First-principles data

Q: What does DFT (r2SCAN) give for neutral interstitial Ga in SnGa<sub>4</sub>In<sub>3</sub>Ba<sub>2</sub> [P-4m2, No. 115] (30-atom cell)?
A: The density of electronic states g(E) within roughly 0.4 eV on either side of the Fermi level is 0.296 states/eV per atom.

Task: estimate the DFT-PBEsol result for a substitutional Ag impurity at the Cu site in CuRh<sub>3</sub> [I4/mmm, No. 139] (10% Ag).
Answer: density of electronic states g(E) within roughly 0.4 eV on either side of the Fermi level 1.472 states/eV per atom

Q: What does WC give for the (001) surface of InSeO₃F [P1̄] (13.1 Å slab)?
A: The electron affinity χ is 3.85 eV.

Task: estimate the DFT (r2SCAN) result for V substituting for Ta in TaWMo3 [I4mm] (11.1% V).
Answer: cell parameter a 3.169 Å, unit-cell parameter c 15.94 Å, mean dopant-site bond length (CN = 8) 2.752 Å and relative change in volume per atom -0.555 %

Task: estimate the r2SCAN+D4+SOC result for a neutral Ga-on-Sb antisite (next to 2 Al and 2 Ga) in Ga5Al2As3Sb4 [Imm2] (28-atom cell, from the pure elements) (remark: doubtful: it includes the strain energy of another functional's geometry).
Answer: formation enthalpy 1.63 eV

Q: What does DFT (LDA) give for the (100) surface of ScRhPtSn [I-4m2] (4.2 Å film)?
A: The E<sub>vac</sub> − E<sub>F</sub> is 3.88 eV.

Task: estimate the MACE-MPA-0 (machine-learned potential) result for a neutral Te vacancy (next to 6 Y) in CaY2Te3 [P-3m1] (24-atom cell, from the pure elements).
Answer: formation enthalpy 3.38 eV

Q: What does DFT-PBEsol give for a substitutional Cd impurity at the Ni site in NiInO<sub>3</sub> [R3c, No. 161] (1 in 8) (remark: doubtful)?
A: The ΔE<sub>sub</sub> is 0.15 eV.

Task: estimate the hybrid DFT (HSE06) result for Na<sub>3</sub>SbO<sub>4</sub> [P4<sub>1</sub>22, No. 91].
Answer: mean atomic volume 12.2 Å³/atom
When Na3SbO4 (P2/c) is measured, the volume is 12.21 Å³/atom (diffraction).

Task: estimate the hybrid DFT (HSE06) result for neutral antisite Ge on the Co sublattice in CoIrTiGe [I-4m2, No. 119] (32-atom cell).
Answer: computed occupied-unoccupied gap 0.000 eV

Task: estimate the hybrid DFT (HSE06) result for a neutral missing Ga atom (site 1 of 2) in ordered In<sub>0.5</sub>Ga<sub>1.5</sub>NAs [Cmm2, No. 35] (32-atom cell, from the pure elements) (remark: doubtful: it includes the strain energy of another functional's geometry).
Answer: formation enthalpy 1.75 eV

Task: estimate the PBEsol+DMFT result for Fe<sub>6</sub>BSi<sub>2</sub> [P31m, No. 157].
Answer: largest persistent d-electron local moment in the paramagnet 1.543 μB and largest instantaneous d-electron local moment 2.146 μB

Q: What does vdW-DF3-opt1 give for the (11-20) surface of Pb5STe4 [R-3m] (9.0 Å film)?
A: The electron affinity χ is 3.94 eV.

Q: What does LAK give for a substitutional Ir impurity at the Zr site (8-fold site) in Mn5Si3-type Zr<sub>5</sub>Si<sub>3</sub> (1 in 20)?
A: The density of electronic states g(E) within roughly 0.4 eV on either side of the Fermi level is 0.537 states/eV per atom.

Task: estimate the DFT (r2SCAN) result for neutral antisite Ru on the Co sublattice in GaCoRuMn [F-43m, No. 216] (32-atom cell) (remark: doubtful).
Answer: avg. 1NN radial relaxation around the defect (+ outward, − inward) 0.045 Å and maximum host-atom displacement Δr<sub>max</sub> 0.049 Å

Q: What does DFT (LDA) give for WSnCdO<sub>6</sub> [P4<sub>2</sub>nm, No. 102] (remark: doubtful: it includes the strain energy of another functional's geometry)?
A: The formation energy per atom is -2.05 eV per atom.